DFT results

TiMoZrC (space group P63mc)
functional: MACE-MPA-0 (machine-learned potential)
remark: without LO-TO splitting
highest zone-center phonon frequency: 498 cm⁻¹

TiMoC (space group I-4m2)
functional: PBEsol
volume: 13 Å³ per atom

K2Li2TeS (space group Imma)
functional: WC
remark: doubtful
hole mass (harmonic mean over directions): 1.051 m_e

In2AlP3 (space group I-4m2)
functional: PBEsol
bulk modulus: 73 GPa

GaBPSb (space group P3m1), ε_biax = +1% in the (0001) plane
functional: GLLB-SC
hole mass (harmonic mean over directions): 0.234 m_e

Al2GaN3 (space group Immm), on the lattice of Sc2GaN3
functional: PBEsol
computed smallest direct gap: 1.466 eV
expt.: Al2GaN3 (alloy, P63mc): band gap = 4.87 eV (film, optical transmittance and reflectance)

rock-salt BaTe, at p = 1 GPa
functional: SCAN
volume: 43 Å³ per atom
expt.: BaTe (Fm-3m) at ambient pressure: volume = 42.62 Å³/atom (diffraction)

epsilon-TiH2, at p = 2.5 GPa
functional: PBEsol
density of states within about 0.2 eV of the Fermi level: 0.356 states/eV per atom
mean Fermi velocity: 2.619 10⁵ m/s
Drude plasma energy (mean over directions): 3.233 eV
Drude plasma energy (in the basal plane): 3.155 eV
Drude plasma energy (along c): 3.384 eV
resistivity times mean free path, ρλ (mean over directions): 15.11 10⁻¹⁶ Ω m²

NbTiN2 (space group P4/nmm)
functional: PET-MAD-S 1.6 (machine-learned potential)
remark: without LO-TO splitting
highest zone-center phonon frequency: 570 cm⁻¹

zinc-blende ZnS (space group F-43m), -0.75% uniaxial strain along [111]
functional: PBE
energy relative to the unstrained cell: 0.412 meV/atom
uniaxial stress, positive in tension: -0.832 GPa

Y2C (space group R-3m), ε_biax = +3% in the (0001) plane
functional: r2SCAN
density of states within about 0.2 eV of the Fermi level: 0.794 states/eV per atom
mean Fermi velocity: 1.955 10⁵ m/s
Drude plasma energy (mean over directions): 1.772 eV
Drude plasma energy (in the basal plane): 2.041 eV
Drude plasma energy (along c): 1.044 eV
resistivity times mean free path, ρλ (mean over directions): 28.23 10⁻¹⁶ Ω m²

D022 NbAl3
functional: TPSS
computed band gap: 0.0 eV
expt.: NbAl3 (phase not stated): band gap = 0 eV (metallic, no gap)

InAlNSb (space group P3m1)
functional: PBEsol
formation energy: 0.0 eV per atom

zinc-blende CuI
functional: PBE
mean electron effective mass: 0.15 electron masses
expt.: electron mass = 0.3 m_e (γ, zincblende)

AgAl (space group P63/mmc)
functional: PBEsol
elastic Debye temperature: 278.9 K

NaI (space group Fm-3m)
functional: PBEsol
longitudinal speed of sound in a polycrystal: 2.779 km/s
transverse speed of sound in a polycrystal: 1.554 km/s
elastic Debye temperature: 160.7 K
expt.: longitudinal speed of sound = 2.72 km/s (298 K), transverse speed of sound = 1.518 km/s (NaCl structure, polycrystal, derived from elastic constants and density, VRH average), Debye temperature = 164 K (calorimetric, near 0 K, from T^3 law)

fcc Ca (space group Fm-3m), under biaxial strain of +2% in the (111) plane, other dimensions fixed
functional: r2SCAN
remark: doubtful
Drude plasma energy (in the basal plane): 4.685 eV

B2 VRu (space group Pm-3m)
functional: PBEsol
density: 9.627 g/cm³
mean distance to the nearest neighbour: 2.573 Å
lattice constant a: 2.971 Å
mean distance from the Ru site to its 8 nearest neighbours: 2.573 Å
expt.: a = 3.003 Å (polycrystal, X-ray diffraction)

RbCaAs (space group P4/nmm)
functional: PBEsol
computed band gap: 1.4 eV

alpha-NiS
functional: r2SCAN
density of states within about 0.2 eV of the Fermi level: 0.604 states/eV per atom
mean Fermi velocity: 3.643 10⁵ m/s
Drude plasma energy (mean over directions): 4.618 eV
Drude plasma energy (in the basal plane): 3.976 eV
Drude plasma energy (along c): 5.690 eV
resistivity times mean free path, ρλ (mean over directions): 10.83 10⁻¹⁶ Ω m²

NbMoRhAl (space group P4mm)
functional: r2SCAN
formation energy: -0.4 eV per atom

HfSnTiN3 (space group I4mm)
functional: LDA
density of states within about 0.2 eV of the Fermi level: 0.359 states/eV per atom

TaMo2 (space group P-3m1)
functional: r2SCAN
density of states within about 0.2 eV of the Fermi level: 0.481 states/eV per atom
mean Fermi velocity: 7.356 10⁵ m/s

cubic BAs (space group F-43m), -1.2% biaxial strain in the (110) plane
functional: r2SCAN
computed band gap: 1.2 eV
expt.: unstrained BAs (cubic (zinc blende), F-43m): band gap = 1.82 eV (single crystal, 300 K, UV-visible absorption)